Calculated properties

Formula & Symmetry & System & Functional & Result & experiment \\
\hline
RbCr2F6 & C2/c & - & r2SCAN+U & calculated VBM–CBM gap 0.88 eV & - \\
rhombohedral ReTiBa$_2$O$_6$ & R-3m & - & DFT (r2SCAN) & max. atomic moment 1.18 μB; J$_s$ 0.00 T; abs(P(E$_F$)) 0.0 %; magnetic energy difference ΔE = E$_{other}$ − E$_{FM}$ (lowest-energy other order) -49.4 meV per magnetic atom & - \\
cubic RhNaO$_2$ & Fd-3m & gap: G0W0, wavelength: 589, thickness: 500 & r2SCAN with independent particles and G0W0's gap, at 589 nm & refractive index n at 589 nm (below the direct band gap) 2.48; refractive-index anisotropy Δn at 589 nm (when below the direct energy gap) 0.000 & - \\
tetragonal UON & P4$_2$/mmc & - & DFT (r2SCAN) & lowest zone-center optical phonon frequency -144 cm-1; maximum zone-center phonon frequency without the nonanalytic correction 525 cm-1 & - \\
HBO2 & P32 & - & r2SCAN+rVV10 & net spin moment 0.00 Bohr magnetons per atom & - \\
monoclinic Dy$_4$Te$_3$S$_4$ & C2/m & - & DFT (r2SCAN) & volume per atom 27.7 A^3/atom & - \\
orthorhombic Li$_2$CO$_3$ (lithium carbonate) & Cmc2$_1$ & - & DFT (r2SCAN) & volume per atom 9.4 A^3/atom & Li2CO3 (C2/c): volume = 9.74 Å³/atom (diffraction) \\
cubic RuNiK$_2$O$_6$ & Fm-3m & - & r2SCAN+rVV10 & volume per atom 11.6 A^3/atom & - \\